Calculated properties

GGA-PBEsol gives Al2PdNi3Mg2 [I4mm] an incompressibility of 122 GPa. r2SCAN+D3(BJ) predicts that InRbSbH [P3m1] (remark: doubtful) has a total (electronic + ionic) dielectric constant of 10.9. MACE-MPA-0 (machine-learned potential) gives Bi2SrBaO2S3 [Cm] a ΔEf of -1.58 eV atom⁻¹. r2SCAN+SOC predicts that Zn2Hg4Se5Te [P3m1] (+1% biaxial strain in the (10-10) plane) has a cell volume per atom of 28.2 Å3/atom. GGA-PBEsol gives Al3Sc2YN6 [P3m1] a single-crystal elastic constant C44 of 147.4 GPa, a Poisson's ratio (Hill) of 0.225, an aggregate compressional wave velocity VP of 9.429 km s⁻¹, an aggregate shear-wave velocity VS of 5.616 km s⁻¹ and a Debye temperature from elastic constants of 852.0 K. HISS+SOC gives V2W [P-3m1] a calculated energy gap of 0.00 eV. optB88-vdW predicts that Al2ZrSr2BaO9 [P-3m1] has a cell volume per atom of 12.6 Å3/atom. AM05 predicts that Al2Mo3TaTi4 [P4mm] (remark: doubtful: it includes the strain energy of another functional's geometry) has a ΔEf of -0.25 eV atom⁻¹. GGA-PBEsol gives WTaTi2N4 [I4/mmm] an incompressibility of 341 GPa. r2SCAN+rVV10 gives TiMnIrNi [Pmmm] (remark: not the ground state) a cell volume per atom of 13.3 Å3/atom. GGA-PBEsol predicts that RbCsSe [F-43m] has a Poisson's ratio (Hill) of 0.324, an aggregate compressional wave velocity VP of 2.457 km s⁻¹, an aggregate shear-wave velocity VS of 1.254 km s⁻¹ and a Debye temperature from elastic constants of 117.8 K. rVV10 gives W2ZrS2Se4 [P-3m1] a ΔEf of -0.63 eV atom⁻¹. r2SCAN meta-GGA predicts that Zn2Ga3AlO8 [R-3m] (-3% biaxial strain in the (0001) plane) has a calculated energy gap of 3.70 eV. GGA-PBEsol predicts that PtS [R3m] (remark: without LO-TO splitting) has a highest optical phonon frequency at Γ of 380 cm⁻¹. optB86b-vdW predicts that NiSrBr6 [R-3m] has a DOS near EF (about ±0.2 eV) of 0.304 states/eV per atom. GGA-PBEsol predicts that Be5Se2Te3 [I-4m2] (remark: without LO-TO splitting) has a highest optical phonon frequency at Γ of 564 cm⁻¹. MS1 gives ScSr2O3Cl [P4/nmm] a conduction-band effective mass of 0.54 mₑ. PET-OMat-S (machine-learned potential) gives MnNi [R-3m] (remark: without LO-TO splitting) a highest optical phonon frequency at Γ of 296 cm⁻¹. r2SCAN meta-GGA predicts that Ag2VPO6 [C2/m] has a cell volume per atom of 12.2 Å3/atom. In the lab, it shows a volume of 12.33 Å³/atom (diffraction). rVV10 gives Ti2ZrSSe5 [P3m1] a lowest optical-branch frequency at the BZ center (negative for an imaginary mode) of 23.42 cm⁻¹. GGA-PBEsol predicts that Si3C [P-3m1] (+3% uniaxial strain along [11-20], other dimensions held) has a lowest optical-branch frequency at the BZ center (negative for an imaginary mode) of 89.13 cm⁻¹. GGA-PBEsol gives SnHfSi2CGe3 [Cm] a DOS near EF (about ±0.2 eV) of 0.253 states/eV per atom. HSEsol gives monoclinic TaBiBa2O6 (+2% axial strain along [001] at fixed cross-section) a calculated energy gap of 3.42 eV. When TaBiBa2O6 (R-3) is measured, the band gap is 3.2 eV (film, 40 nm, optical absorption). HSE06 hybrid DFT predicts that BiCaAsO6 [P312] has a calculated energy gap of 3.26 eV. BEEF-vdW predicts that ZnCa2O3 [Immm] has a cell volume per atom of 13.6 Å3/atom. GGA-PBEsol gives zinc blende cadmium selenide [F-43m] (uniaxially strained by +1.5% along [110]) a cell volume per atom of 28.2 Å3/atom. Experiment gives unstrained CdSe (P63mc) a volume of 28.05 Å³/atom (diffraction). TM predicts that Zn5Cu3 [P4/mmm] has a DOS near EF (about ±0.2 eV) of 0.228 states/eV per atom. HSE06 hybrid DFT gives CoAu2AgIn [P3m1] a lowest optical-branch frequency at the BZ center (negative for an imaginary mode) of 53.94 cm⁻¹. GGA-PBEsol predicts that GaAl4P2As3 [R3m] has a ΔEf of -0.46 eV atom⁻¹. r2SCAN+D3(BJ) gives Hf2GeS4Se2 [Cm] (-1.5% uniaxial strain along [010]) a strain energy of 2.238 meV/atom and a uniaxial stress (+ tensile, − compressive) of -2.066 GPa. BEEF-vdW gives Ta2MoSi [P42/mmc] a calculated energy gap of 0.00 eV. N12 gives AuCaSrSb [F-43m] (remark: without LO-TO splitting) a highest optical phonon frequency at Γ of 152 cm⁻¹.